Eu2SiS4 (P21/m): calculated and measured properties

Density
- calculated, PBE: 4.57 g/cm³
- calculated, r2SCAN+rVV10: 4.73 g/cm³
- calculated, r2SCAN: 4.61 g/cm³
- experiment: 4.561 g/cm³ (monoclinic, single crystal, calculated from X-ray cell)
- experiment: 4.563 g/cm³ (monoclinic, 100 K, calculated from X-ray cell)

Volume
- calculated, PBE: 23.89 Å³/atom
- calculated, r2SCAN: 23.67 Å³/atom
- calculated, r2SCAN+rVV10: 23.1 Å³/atom
- calculated, PBE+U: 24.56 Å³/atom
- experiment: 23.94 Å³/atom (diffraction)
- experiment: 23.93 Å³/atom (100 K, diffraction)